Simulation summary

Nb2AlC MAX phase in P63/mmc, gallium on the aluminum site (Ga_Al), 1 in 8 by MACE-MPA-0 (machine-learned potential) -> ΔE_sub 0.08 eV
CdI2-type HfS2 by PET-OMAD-S+D3(BJ) (machine-learned potential) -> atomic volume 20.3 Å3/atom
MoSSe in P-3m1, 2D slab, 4 layers by PBE+D3(BJ) -> computed minimum vertical band gap 1.596 eV
Ga7AlSb3As5 in Pm by DFT (PBEsol) -> atomic volume 24.8 Å3/atom
α-CdSO4, (100) slab, 6.6 Å film by DFT (PBE) -> CBM depth below vacuum 4.71 eV
rocksalt SnSe by DFT (PBEsol) -> atomic volume 26.3 Å3/atom; vs experiment: volume = 27.27 Å³/atom (diffraction)
Ga2AlP3 in P3m1, (11-20) surface, 7.7 Å film by DFT (LDA) -> computed band gap 1.13 eV
NiFe, (110)-oriented slab, about 9 Å thick ({100} on the underlying cubic axes), with Cu for the outermost Fe by DFT (PBE) -> electronic DOS in a window of about ±0.2 eV centered on the Fermi energy 0.804 states/eV per atom, degree of spin polarisation around EF -52.63 %, maximum atom-resolved spin moment 2.693 μ_B
Na3Li3Cl4I2 in P2/m, neutral chlorine-site vacancy (V_Cl) (site 2 of 2), 24-atom cell by DFT (PBEsol) -> average nearest-neighbor outward relaxation at the defect site 0.037 Å, greatest distance moved by any host atom 0.181 Å
β-Sn3N4 in P63/m by RPBE -> computed minimum vertical band gap 0.250 eV; vs experiment: Sn3N4 (γ, spinel, Fd-3m): band gap = 1.6 eV (direct, approximate)
AuInGa in F-43m by DFT (PBEsol) -> lattice parameter a 6.336 Å
Heusler TiRu2Al in Fm-3m, (110) slab, 8.5 Å film by r²SCAN+SOC -> workfunction 4.60 eV
marcasite FeS2 in Pnnm, (001) surface, 5.1 Å film by DFT (PBE) (remark: doubtful) -> workfunction 4.92 eV
orthorhombic GeSe, 2D slab, 1 layer by DFT (LDA) -> ionization energy 4.38 eV; vs experiment: GeSe (orthorhombic (GeS-type, Pnma)): ionisation energy = 5.47 eV (photoemission)
As2Te3, S substituting for As (3-fold site) in a sheet, 25% S by DFT (PBE) -> lattice parameter a 4.165 Å, lattice constant b 10.05 Å, distance between the outermost atomic planes 6.136 Å, avg. dopant–NN distance (3 neighbors) 2.622 Å, change in the in-plane area per atom 1.622 %
CaBiS2F in P4/nmm, sheet, 2 layers by DFT (LDA) (remark: doubtful: the k-points may have missed a band edge, or a crossing of bands) -> CBM depth below vacuum 4.78 eV